DFT results

formula  space group  system  theory  remark  result  experimental value
trigonal Zn₄S₂SeTe  P3m1  -  GLLB-SC  -  directional harmonic mean hole mass ⟨1/mh*⟩⁻¹ 0.320 m_0  -
orthorhombic GeSi₂O₆  C222  (001)-plane biaxial strain: +1.6%, cell clamped out of plane  DFT (PBEsol)  doubtful  directional harmonic mean hole mass ⟨1/mh*⟩⁻¹ 2.820 m_0  -
tetragonal ordered Mg₀.₆Hg₀.₄Se  I4̄m2  +1.5% (001) biaxial strain  DFT-LDA  -  directional harmonic mean hole mass ⟨1/mh*⟩⁻¹ 0.290 m_0  -
tetragonal LuInH₄F₂  I4/mmm  -  r2SCAN meta-GGA  doubtful  directional harmonic mean hole mass ⟨1/mh*⟩⁻¹ 0.501 m_0  -
orthorhombic BaSrSnO₄ (barium strontium tin oxide)  Cmcm  -  r2SCAN meta-GGA  doubtful  directional harmonic mean hole mass ⟨1/mh*⟩⁻¹ 1.485 m_0  -
C9H5N  P-1  at 2 GPa  PBEsol+D3  -  directional harmonic mean hole mass ⟨1/mh*⟩⁻¹ 2.996 m_0  -
Ag2CdSnSTe3  Cm  Cm order with 50% unlike pairs  r2SCAN meta-GGA  -  directional harmonic mean hole mass ⟨1/mh*⟩⁻¹ 0.204 m_0; E_rel (reference: Cm ordering, 67% unlike pairs) 0.557 meV per atom  -
triclinic C₁₈H₁₄O₂Se₂  P1̄  (010)-plane biaxial strain: +1.5%, cell clamped out of plane  r²SCAN+D3(BJ)  doubtful  directional harmonic mean hole mass ⟨1/mh*⟩⁻¹ 1.623 m_0  -
trigonal RaMnTeO₆  P312  at a pressure of 2 GPa  AK13  -  directional harmonic mean hole mass ⟨1/mh*⟩⁻¹ 2.880 m_0; highest spin moment of any atom 2.927 μ_B  -
NiCdF6  R-3  +2% uniaxial strain along [0001], other dimensions held  r2SCAN meta-GGA  doubtful  directional harmonic mean hole mass ⟨1/mh*⟩⁻¹ 4.237 m_0  -
monoclinic IrSbP  P2₁/c  -0.8% (001) biaxial strain  DFT (PBEsol)  doubtful  directional harmonic mean hole mass ⟨1/mh*⟩⁻¹ 0.427 m_0  -
orthorhombic tin selenide  Pnma  under uniaxial strain of +1.5% in the [001] direction  r²SCAN+rVV10  -  directional harmonic mean hole mass ⟨1/mh*⟩⁻¹ 0.335 m_0; energy difference ΔE with respect to the unstrained lattice 0.307 meV per atom; longitudinal stress in uniaxial tension (+) or compression (−) 0.258 GPa  unstrained SnSe (Pnma): hole mass = 0.35 m_e (photoemission)
cubic Sr₄SO₃  P4̄3m  -  DFT-LDA  doubtful  directional harmonic mean hole mass ⟨1/mh*⟩⁻¹ 3.616 m_0  -
triclinic C₃H₆N₈O₆  P1̄  at a pressure of 2 GPa  TASK  doubtful  directional harmonic mean hole mass ⟨1/mh*⟩⁻¹ 4.396 m_0  -
monoclinic C₂H₆Hg  P2₁/c  -  optB86b-vdW  doubtful  directional harmonic mean hole mass ⟨1/mh*⟩⁻¹ 2.155 m_0  -
monoclinic GeH₃BCl₅NSi  P2₁/m  at a pressure of 2 GPa  r²SCAN+D3(BJ)  -  directional harmonic mean hole mass ⟨1/mh*⟩⁻¹ 2.130 m_0  -